Crystal; Space group; System; Method; Remark; Result; lab value
Cu3 Ir1; Pmmm; keeping the IrRh3 lattice; OFR2; -; "density of states within about 0.2 eV of the Fermi level 0.920 states/eV per atom; mean Fermi velocity 3.441 10⁵ m/s"; -
ordered Cd0.75Hg0.25Pt; I4/mmm; -; r2SCAN; -; volume 17.1 Å³/atom; -
TiZr5; C2/m; -; HISS; "doubtful: it relaxed to a cell whose proportions differ from the given one's by over 8%; without LO-TO splitting"; highest zone-center phonon 234 cm-1; -
perovskite potassium metatantalate; -; shear strain of +2.4% between the [110] and [001] directions; PET-OMAD-S (machine-learned potential); -; "mean lattice thermal conductivity at 300 K 14.21 W/(m K); mean lattice thermal conductivity at 300 K with a single isotope of each element 14.29 W/(m K)"; unstrained KTaO3 (Pm-3m): thermal conductivity 13.1 W/(m K) (300 K)